HSE06 predicts that orthorhombic AuRb2Cl in Cmcm has a computed band gap of 0.8 eV.
r2SCAN predicts that rhombohedral PdCoGe4 in R-3m has a computed band gap of 0.0 eV.
Measurements on unstrained Bi2Te3 (rhombohedral tetradymite, R-3m) find a band gap of 0.17 eV. HSE06+D3(BJ) predicts that rhombohedral Bi2Te3 in R-3m (-3% uniaxial strain along [11-20]) has a computed band gap of 0.5 eV.
HISS predicts that hexagonal ZnTi2 in P6_3/mmc (on the lattice of Ti2Al) has a computed band gap of 0.0 eV.
PBEsol+U gives rhombohedral ZnHgCd2S4 in R3m (+3% uniaxial strain along [1-100]) a computed band gap of 0.5 eV.
HSE06 predicts that orthorhombic FeCa2BaO5 in Immm has a computed band gap of 0.0 eV.
HSE06+D3(BJ) predicts that In2Te5(I) in Cc has a computed band gap of 1.4 eV.
PBEsol+SOC gives tetragonal RhMo2Ti3 in P4/mmm a computed band gap of 0.0 eV.
PBE0 gives monoclinic Sr2H4SeS3 in Cm (-3% uniaxial strain along [001], other dimensions held) a computed band gap of 4.9 eV.
optB88-vdW gives CsVN2 in Fd-3m a computed band gap of 0.5 eV.
LDA gives Hf2O in P-3m1 a computed band gap of 0.0 eV.
HSE06 predicts that tetragonal Ga3AgBa in I4mm (+2.4% biaxial strain in the (001) plane) has a computed band gap of 0.0 eV.
HSE06 predicts that NiAs-type titanium(II) sulfide (+4.5% shear strain between [11-20] and [1-100]) has a computed band gap of 0.0 eV.
DSH predicts that trigonal YCdKF6 in P312 has a computed band gap of 11.5 eV.
WC gives orthorhombic YCaGe2 in Amm2 (on the lattice of CaYSi2) a computed band gap of 0.0 eV.
As measured, BN (h-BN, P63/mmc) at ambient pressure has a band gap of 5.9 eV (approximate). evGW0@r2SCAN gives BN in Fmm2 (at 2 GPa) a computed band gap of 4.9 eV.
r2SCAN gives orthorhombic ZnNiY2Si2 in Pmm2 (at 2.5 GPa) a computed band gap of 0.0 eV.
HSE06 gives Li2PbI4 in C2/m a computed band gap of 3.4 eV.
HSE12s+SOC predicts that monoclinic Al2Cs2P2S in C2/m has a computed band gap of 2.6 eV.
DD-r2SCANH gives rhombohedral KHBr2 in R-3m a computed band gap of 7.8 eV.
In experiments on Ge2SeS (alloy, Pnma), the band gap is 1.28 eV (optical absorption). r2SCANh gives orthorhombic Ge2SeS in Pmc2_1 a computed band gap of 1.7 eV.
HSE03 predicts that rhombohedral InCu2N in R-3m has a computed band gap of 0.0 eV.
SCAN0 predicts that monoclinic BiCuSrTe3 in P2_1/m (on the lattice of BaCuBiTe3) has a computed band gap of 1.9 eV.
HSEsol predicts that tetragonal Cu2Zr3 in I4/mmm (at 4 GPa) has a computed band gap of 0.0 eV.
TASK predicts that monoclinic PbCaTeBr2 in P2/m has a computed band gap of 3.2 eV.
HSE06 predicts that monoclinic In3CdSr2 in Cm has a computed band gap of 0.0 eV.
HSE06 gives tetragonal AlReGe in P4/nmm a computed band gap of 0.8 eV.
r2SCAN+D3(BJ) gives NaKS in P4/nmm a computed band gap of 2.3 eV.
Measurements on SnPd2Y (Fm-3m) at ambient pressure find a band gap of 0 eV (a metal, no gap). HSEsol predicts that full-Heusler SnPd2Y (at 2.5 GPa) has a computed band gap of 0.0 eV.
HSE06 predicts that rhombohedral Sc4Sr3O9 in R-3 has a computed band gap of 5.3 eV.
LDA predicts that rhombohedral Zn4CdSe2Te3 in R3m (-1% uniaxial strain along [1-100]) has a computed band gap of 0.0 eV.
HISS predicts that triclinic OsSi4P4 in P1 (-3% uniaxial strain along [010]) has a computed band gap of 2.3 eV.